Simulation summary

Task: estimate the r²SCAN result for double perovskite LiSr2OsO6.
Answer: volume 12.1 Å³ per atom

Task: estimate the r²SCAN result for corundum-type divanadium trioxide.
Answer: volume 9.9 Å³ per atom
In the lab, V2O3 (R-3c) shows a volume of 9.91 Å³/atom (diffraction).

Task: estimate the r2SCAN+U result for Mn2ScNbO6 in R3, No. 146.
Answer: volume 11.6 Å³ per atom

Q: What does r²SCAN give for Na2AgSb in Cmcm, No. 63?
A: The volume is 26.2 Å³ per atom.
In the lab, it shows a volume of 26.50 Å³/atom (diffraction).